Compound & Symmetry & System & Method & Result & experiment \\
\hline
Ru (ruthenium) & #229 & - & DFT (r2SCAN) & volume 14.0 Å³ per atom & Ru (P63/mmc): volume 13.57 Å³/atom (diffraction) \\
K$_{2}$Na$_{2}$OI$_{2}$ & #139 & at 2 GPa & HSE06@PBE & calculated smallest direct gap 3.099 eV & - \\
Li$_{2}$Cr$_{3}$TeO$_{8}$ & #166 & - & DFT (PBE) & largest spin moment on one atom 2.938 μB & - \\
wurtzite CdSe & P63mc & - & DFT (PBE) & volume 29.8 Å³ per atom & volume 28.05 Å³/atom (diffraction) \\
Ge2VSbTe5 & P3m1 & -2.25% biaxial strain in the (0001) plane & rev-vdW-DF2 & density of states within about 0.2 eV of the Fermi level 0.471 states/eV per atom; spin polarisation near the Fermi level 91.28 %; largest spin moment on one atom 2.079 μB; energy relative to the unstrained cell 7.613 meV/atom; mean in-plane stress, positive in tension -1.903 GPa & - \\
NaGdTi2O6 & I-42m & - & DFT (PBEsol) & hole mass (harmonic mean over directions) 0.995 m_e; largest spin moment on one atom 6.778 μB & - \\
ScAl$_{3}$O$_{6}$ & #146 & - & DFT (r2SCAN) & mean electron effective mass 0.92 electron masses & - \\
TiSO$_{5}$ & #62 & +0.8% biaxial strain in the (001) plane & DFT (PBEsol) & longest distance from S to its first shell of neighbours 1.483 Å; strain normal to the (001) plane -0.747 % & - \\
Ge$_{2}$SSe & - & nanosheet, +2% biaxial strain in its plane & DFT (PBE) & mean distance to the nearest neighbour 2.470 Å; height between the outermost atoms 2.612 Å; shortest distance from Se to its first shell of neighbours 2.545 Å; longest distance from Se to its first shell of neighbours 2.643 Å & - \\
Cd3ZnS4 & P-43m & - & DFT (PBEsol) & calculated band gap 1.17 eV & - \\
LiLaVAs$_{2}$ & #47 & +1.2% biaxial strain in the (100) plane & DFT (PBEsol) & volume 19.4 Å³ per atom & - \\
ScNi$_{2}$Si$_{2}$ & #139 & - & DFT (PBEsol) & density of states within about 0.2 eV of the Fermi level 0.676 states/eV per atom; Drude plasma energy (mean over directions) 5.071 eV; Drude plasma energy (in the basal plane) 4.419 eV; Drude plasma energy (along c) 6.172 eV; resistivity times mean free path, ρλ (mean over directions) 8.991 10⁻¹⁶ Ω m²; resistivity times mean free path, ρλ (in the basal plane) 11.21 10⁻¹⁶ Ω m² & - \\